First-principles data

When rhombohedral Sc2NS (space group R-3m) is calculated with GGA-PBEsol, the bulk modulus K is 149 GPa.

We ran PET-OMat-S (machine-learned potential) on tetragonal ZnMoNb2 (space group P4/mmm) and found that its bulk modulus K is 163 GPa.

We ran MACE-MPA-0 (machine-learned potential) on orthorhombic Al4RuMn3Mg4 (space group Immm) and found that its bulk modulus K is 67 GPa.

We ran GGA-PBEsol on AgGaO2 (space group C2/m) and found that its bulk modulus K is 156 GPa. When AgGaO2 (3-layer polytype, R-3m) is measured, the bulk modulus is 169 GPa (powder, synchrotron XRD to 9.7 GPa).

We ran r2SCAN meta-GGA on tetragonal Mg2Ge (space group P4/nmm) and found that its bulk modulus K is 56 GPa. Experiment gives Mg2Ge (Fm-3m) a bulk modulus of 54.6 GPa (Voigt average from measured stiffnesses).

When trigonal Mg2CaP2 (space group P-3m1) is calculated with PET-OMAD-S (machine-learned potential), the bulk modulus K is 56 GPa.

We ran PET-MAD-S 1.6 (machine-learned potential) on orthorhombic Ru4NbTi3 (space group Pmmm) and found that its bulk modulus K is 162 GPa.

We ran r2SCAN meta-GGA on cubic GaMo6Ge (space group Pm-3) and found that its bulk modulus K is 249 GPa.

When LaIrGa3 (space group I4mm) is calculated with HSE06 hybrid DFT, the bulk modulus K is 91 GPa.

We ran PET-OMat-S (machine-learned potential) on tetragonal Co2RuW (space group I-4m2) and found that its bulk modulus K is 244 GPa.

We ran GGA-PBEsol on tetragonal Ti3NbGe2 (space group I4mm) and found that its bulk modulus K is 152 GPa.

When HfZr2Ga3Al6 (space group Fmmm) is calculated with GGA-PBEsol, the bulk modulus K is 112 GPa.

When NbPdCu4 (space group F-43m) is calculated with GGA-PBEsol, the bulk modulus K is 196 GPa.

When tetragonal WK2O4 (space group I-42m) is calculated with HSE12, the bulk modulus K is 19 GPa.

We ran PET-OMat-S (machine-learned potential) on Ba2VO4 (space group I4/mmm) and found that its bulk modulus K is 89 GPa.

We ran PET-MAD-S 1.6 (machine-learned potential) on Zn2SnTeSe3 (space group Cm) and found that its bulk modulus K is 40 GPa.

We ran EAM (force field) on tetragonal NiAuCo (space group I4mm) and found that its bulk modulus K is 151 GPa.

We ran GGA-PBEsol on tetragonal Al5Ga3Sr2 (space group P-4m2) and found that its bulk modulus K is 58 GPa.

We ran GGA-PBEsol on cubic CuV2Ti (space group F-43m) and found that its bulk modulus K is 170 GPa.

We ran PET-OMat-S (machine-learned potential) on cubic Nb2Ti6CN (space group Fm-3m) and found that its bulk modulus K is 158 GPa.

We ran GGA-PBEsol on tetragonal Sn2CdBeP4 (space group I-4) and found that its bulk modulus K is 71 GPa.

When orthorhombic Au2CuLa4Ge (space group Pmm2) is calculated with GGA-PBEsol, the bulk modulus K is 65 GPa.

When trigonal VTa5C6 (space group P-3m1) is calculated with PET-OMat-S (machine-learned potential), the bulk modulus K is 311 GPa.

We ran PET-OMAD-S (machine-learned potential) on rhombohedral AlIn3P3Sb (space group R3m) and found that its bulk modulus K is 61 GPa.

When triclinic GaInCu2Se3S (space group P1) is calculated with GGA-PBEsol, the bulk modulus K is 70 GPa.

We ran HSE06 hybrid DFT on tetragonal AlAgZr2 (space group P4/mmm) and found that its bulk modulus K is 108 GPa.

When hexagonal Sc4O2SbTe (space group P-6m2) is calculated with SevenNet-0 (machine-learned potential), the bulk modulus K is 94 GPa.

When TaVPt2Al2 (space group P-4m2) is calculated with DFT-LDA, the bulk modulus K is 185 GPa.

When cubic AlIrMnTa (space group F-43m) is calculated with DFT-LDA, the bulk modulus K is 268 GPa.

We ran GGA-PBEsol on triclinic InCu2BTe3Se (space group P1) and found that its bulk modulus K is 65 GPa.

When trigonal Sn2Ca (space group P-3m1) is calculated with optPBE-vdW, the bulk modulus K is 36 GPa.

When trigonal Ti2MoHfS8 (space group P3m1) is calculated with rVV10, the bulk modulus K is 44 GPa.